Ti3Mn (space group Immm) by DFT-r2SCAN (remark: without LO-TO splitting) => maximum zone-center phonon frequency (no LO-TO splitting) 281 cm⁻¹
Cd4SSe3 (space group Pmn21) by DFT-HSE06 => calculated VBM–CBM gap 1.68 eV
Au2Nb (space group I4/mmm) by DFT-PBEsol => c13 165.5 GPa, c33 246.8 GPa, c44 80.06 GPa, Poisson's ratio (Voigt–Reuss–Hill average) 0.371, polycrystalline longitudinal sound velocity 4.031 km s⁻¹, polycrystalline transverse sound velocity 1.827 km s⁻¹
Al2NiCo (space group Cm) by DFT-r2SCAN => formation energy -0.46 eV per atom
Zn2HgS2Te (space group P3m1) by PET-OMat-S (machine-learned potential) => bulk modulus B_0 50 GPa
PbCl2 (space group P21/m), +1.5% biaxial strain in the (100) plane, other dimensions held by DFT-r2SCAN => lowest zone-center optical phonon frequency (negative if imaginary) 35.47 cm⁻¹
Cd2MgS3 (space group I-4m2), +0.5% uniaxial strain along [001] by DFT-HSE06 => calculated VBM–CBM gap 2.76 eV
SrBi2In2O7 (space group R32) by MACE-MPA-0 (machine-learned potential) => lowest zone-center optical phonon frequency (negative if imaginary) -114.8 cm⁻¹
Sc2LaNi (space group P4mm) by DFT-PBEsol => formation energy -0.10 eV per atom
PtNbTa3 (space group Cm) by DFT-PBEsol => electronic DOS in a window of about ±0.4 eV centered on the Fermi energy 0.838 states/eV per atom, VRH shear modulus G 77.48 GPa, Young's modulus (Voigt–Reuss–Hill average) 208.2 GPa, maximum phonon frequency at Γ (simulation cell) 214.7 cm⁻¹, ΔE_mix vs. C2/m Nb4Pt and C2/m Ta4Pt 4.331 meV per atom, Poisson's ratio (Voigt–Reuss–Hill average) 0.344
TaMoCN (space group Imm2) by MACE-MPA-0 (machine-learned potential) => VRH shear modulus G 139.9 GPa, Young's modulus (Voigt–Reuss–Hill average) 372.6 GPa, Poisson's ratio (Voigt–Reuss–Hill average) 0.332, polycrystalline longitudinal sound velocity 6.854 km s⁻¹, polycrystalline transverse sound velocity 3.440 km s⁻¹, Debye temperature from elastic wave velocities 522.3 K
Cd3ZnBa8 (space group C2/m) by DFT-r2SCAN => atomic volume 46.3 A^3/atom
Fr2CdH4 (space group I4/mmm) by DFT-r2SCAN => calculated VBM–CBM gap 1.88 eV
B2Se2ClF (space group Amm2) by DFT-PBEsol (remark: doubtful) => electron effective mass 0.76 m_e
Cu3AsSe4 (space group I-42m), +1.6% uniaxial strain along [001] by DFT (LDA) => electronic DOS in a window of about ±0.2 eV centered on the Fermi energy 0.338 states/eV per atom, energy relative to the unstrained structure 0.755 meV per atom, σ (uniaxial, tension positive) 0.732 GPa
Al2SrTe4 (space group P4/nbm) by MN15-L => electron effective mass 0.35 m_e
Ti2SiO (space group R3m) by DFT-r2SCAN => atomic volume 12.2 A^3/atom
Zr3Hf (space group Pmm2) by DFT-r2SCAN => atomic volume 23.2 A^3/atom
Zn3MgS2Se2 (space group R3m), +0.5% uniaxial strain along [0001] by MACE-MPA-0 (machine-learned potential) => energy relative to the unstrained structure 0.167 meV per atom, σ (uniaxial, tension positive) 0.470 GPa
Mo2MgO4 (space group Fd-3m) by DFT-HSE06 => lowest zone-center optical phonon frequency (negative if imaginary) -719.0 cm⁻¹
Au2NiIn (space group I-4m2) by WC => atomic volume 16.3 A^3/atom
Mo3Ti3Sb2 (space group R32) by DFT-r2SCAN => crystallographic density D_x 8.408 g/cc, average nearest-neighbor distance 2.624 angstrom, lattice parameter a 7.228 angstrom, c-axis lattice parameter 8.838 angstrom, Ti-site bond length averaged over the 14 nearest neighbours 2.970 angstrom
V3ScO4Br4 (space group Fmm2) by r2SCAN+D3(BJ)-ATM => atomic volume 18.6 A^3/atom
In3AlS8 (space group Cm) by rVV10 => formation energy -0.61 eV per atom
2H-WTe2 (space group P63/mmc), -0.8% uniaxial strain along [0001] by rVV10 => lowest zone-center optical phonon frequency (negative if imaginary) 22.16 cm⁻¹
CoFe2Ge (space group P4/mmm), +1% biaxial strain in the (100) plane by optB88-vdW => net magnetic moment μ 1.32 μB per atom; vs lab value: unstrained CoFe2Ge (F-43m): saturation moment per atom = 1.25 μB (polycrystal, 5 K, SQUID magnetometry at 5 T)
KZnP (space group P63/mmc) by DFT-r2SCAN => atomic volume 24.1 A^3/atom; vs lab value: volume = 24.48 Å³/atom (diffraction)
L12 Pd3Pt (space group Pm-3m) by DFT-HSE06 => electronic DOS in a window of about ±0.2 eV centered on the Fermi energy 1.304 states/eV per atom, average Fermi velocity 3.258 10⁵ m/s
CuW4 (space group I4/mmm) by DFT-r2SCAN => atomic volume 15.1 A^3/atom
Ag2CuMg3 (space group P4/mmm) by vdW-DF => calculated VBM–CBM gap 0.00 eV
ZnHgCd2S4 (space group R3m) by GW (G₀W₀@r2SCAN) => calculated minimum direct band gap 1.489 eV
Nb5Fe (space group P4/mmm), +1.6% biaxial strain in the (001) plane by DFT-PBEsol => net magnetic moment μ 0.09 μB per atom